Calculated properties

## W2V2Se3Te5 in P3m1, trigonal, ferromagnetic (0001) sheets with alternating magnetization
DFT-PBEsol results
magnetic moment per atom: 0.00 μB per atom

## Lu2MoN2O2 in P-6m2, at 2.5 GPa
DFT-PBE results
magnetic moment per atom: 0.11 μB per atom

## Gd12Fe2In3 in I4/mmm, tetragonal
PBE+U results
magnetic moment per atom: 5.15 μB per atom

## MnNi2Si in Fm-3m, cubic
DFT (LDA) results
magnetic moment per atom: 0.88 μB per atom

## Co3ZnN in Pm-3m
DFT-PBE results
magnetic moment per atom: 0.58 μB per atom

## Mn2Rh2SbBi3 in Pm, monoclinic
vdW-DF2 results
magnetic moment per atom: 0.00 μB per atom

## AuInFe4Se8 in F-43m, cubic
DFT (r2SCAN) results
magnetic moment per atom: 0.58 μB per atom

## SrCaRuO4 in I4mm, tetragonal
hybrid DFT (HSE06) results
magnetic moment per atom: 0.29 μB per atom

## RuTaO4 in Cmmm
DFT-PBE results
magnetic moment per atom: 0.16 μB per atom

## Ti3Co3Si2Ge in P-6, +2% biaxial strain in the (0001) plane, other dimensions held
DFT-PBEsol results
magnetic moment per atom: 0.08 μB per atom

## FeCoB2 in Pmn21, orthorhombic, (010) biaxial strain, ε = +0.75%
DFT-PBEsol results
magnetic moment per atom: 0.25 μB per atom

## Zn2Fe3NiO8 in R-3m, rhombohedral
PBE+U results
magnetic moment per atom: 1.14 μB per atom

## Ru2Co3Zn5 in P-6m2
DFT-PBE results
magnetic moment per atom: 0.32 μB per atom

## Mg2ScV in Pmmm, orthorhombic, ferromagnetic (001) sheets with alternating magnetization
DFT-PBE results
magnetic moment per atom: 0.00 μB per atom

## Mn2GaAlSn2 in P4mm, tetragonal, ferromagnetic (110) sheets with alternating magnetization
LAK results
magnetic moment per atom: 0.00 μB per atom

## K2MnS2 in Ibam, on the lattice of Rb2MnS2
DFT (r2SCAN) results
magnetic moment per atom: 1.00 μB per atom

## InScMn2O6 in P-3m1, trigonal, ferromagnetic order
DFT (r2SCAN) results
magnetic moment per atom: 0.80 μB per atom

## CoNi4Cu5 in P-6m2, hexagonal, at 20 GPa
DFT-PBE results
magnetic moment per atom: 0.16 μB per atom

## Mn2GaAl2Pb in P4mm, tetragonal
DFT-PBEsol results
magnetic moment per atom: 0.68 μB per atom

## MnS2 in Pnma, orthorhombic, (001) biaxial strain, ε = +1.6%
DFT-PBEsol results
magnetic moment per atom: 0.00 μB per atom

## LiFe6Ga4 in R-3m, rhombohedral, under biaxial strain of -4.5% in the (0001) plane, other dimensions fixed
DFT-PBE results
magnetic moment per atom: 1.02 μB per atom

## CdCr2S4 thiospinel, (001) biaxial strain, ε = +1.5%
DFT-PBE results
magnetic moment per atom: 0.86 μB per atom
measured: unstrained CdCr2S4 (Fd-3m): saturation moment per atom = 0.8571 μB

## Mn2IrCo in C2/m, at 7.5 GPa
WC results
remark: not the ground state
magnetic moment per atom: 0.00 μB per atom

## KScRu2O6 in Amm2, on the lattice of KScHf2O6
DFT-PBEsol results
magnetic moment per atom: 0.26 μB per atom